SevenNet-0 (machine-learned potential) predicts that Ga3As2Sb (space group P3m1, #156) has a bulk modulus B of 47 GPa.
r²SCAN gives Hf2ZrCN (space group R3m, #160) (under biaxial strain of -1% in the (0001) plane) a strain along the (0001) plane normal of 0.501 %.
PET-MAD-S 1.6 (machine-learned potential) gives alpha-quartz SiO2 (space group P3221, #154) (under biaxial strain of +0.5% in the (0001) plane) a cell volume per atom of 13 Å³ per atom. As measured, unstrained SiO2 (P3221) has a volume of 12.55 Å³/atom (diffraction).
HSE06+D3(BJ)-ATM predicts that GaAl3N4 (space group Pm) (+2.4% shear strain between [100] and [010]) has a calculated direct gap Eg,dir of 4.856 eV. When GaAl3N4 (alloy, P63mc) is measured, the band gap is 5.2 eV (film, doped, 295 K, photoluminescence).
PBE+U gives Gd2Mn2O5 (space group Pbam, #55) a formation energy from the elements of -2.9 eV per atom.
rev-vdW-DF2 gives Ga2NP (space group P-6m2, #187) (remark: doubtful) a cell volume per atom of 20 Å³ per atom.
PET-OMat-S (machine-learned potential) gives ordered Sn0.5Ge0.5Te (space group Pm, #6) (under biaxial strain of +2% in the (001) plane) a total energy per atom referenced to zero strain of 6.098 meV per atom and an average in-plane stress (tensile positive) of 1.442 GPa.
GGA-PBEsol gives Hf3P2S3 (space group P-62m, #189) (under biaxial strain of +0.5% in the (0001) plane) a calculated band gap of 0.0 eV.